First-principles data

r2SCAN+rVV10 predicts that hexagonal Ni<sub>2</sub>TiS<sub>3</sub> (space group P6<sub>3</sub>/mmc, No. 194) has a formation energy from the elements of -0.92 eV per atom.

r2SCAN+rVV10 predicts that rhombohedral TiSnS<sub>3</sub> (space group R-3, No. 148) has a net spin moment of 0.00 μB/atom.

r2SCAN+rVV10 gives CrVO4-type VPO4 (space group Cmcm) a theoretical density of 3.83 g/cm^3, an energy above the convex hull of competing phases of -65 meV/atom and an atomisation energy per atom of 5.91 eV per atom.

r2SCAN gives monoclinic NaScZrS<sub>4</sub> (space group P2<sub>1</sub>/m, No. 11) a net spin moment of 0.00 μB/atom.

PBE gives cubic Sc<sub>3</sub>GaN (space group Pm-3m, No. 221) a formation energy from the elements of -1.16 eV per atom.

r2SCAN gives monoclinic Ta<sub>5</sub>VP<sub>2</sub> (space group C2, No. 5) a net spin moment of 0.00 μB/atom.

r2SCAN+rVV10 predicts that triclinic AuI<sub>2</sub>Br (space group P-1, No. 2) has a theoretical density of 6.34 g/cm^3, an energy above the convex hull of competing phases of 7 meV/atom and an atomisation energy per atom of 2.10 eV per atom.

PBE predicts that Y2Fe3Os (space group R-3m) has a net spin moment of 0.90 μB/atom.

r2SCAN gives tetragonal Cs<sub>2</sub>LiFeO<sub>4</sub> (space group I-4m2, No. 119) a theoretical density of 4.55 g/cm^3, an energy above the convex hull of competing phases of 65 meV/atom and an atomisation energy per atom of 4.00 eV per atom.

HSE06 gives trigonal Cs<sub>2</sub>PtBr<sub>6</sub> (cesium hexabromoplatinate(IV)) (space group P-3m1, No. 164) a computed direct band gap of 2.49 eV. In experiments on Cs2PtBr6 (Fm-3m), the optical gap is 1.88 eV (powder).

r2SCAN+rVV10 gives trigonal SrMnZnAs<sub>2</sub> (space group P-3m1, No. 164) a max. atomic moment of 4.03 Bohr magnetons, a saturation magnetization of 0.00 T and an energy advantage of parallel spin alignment over the best alternative arrangement of -322 meV per magnetic atom.

r2SCAN predicts that rhombohedral Ba<sub>5</sub>Bi<sub>2</sub>O<sub>9</sub>Cl<sub>2</sub> (space group R32, No. 155) has an O p character of the valence band edge of 95 %.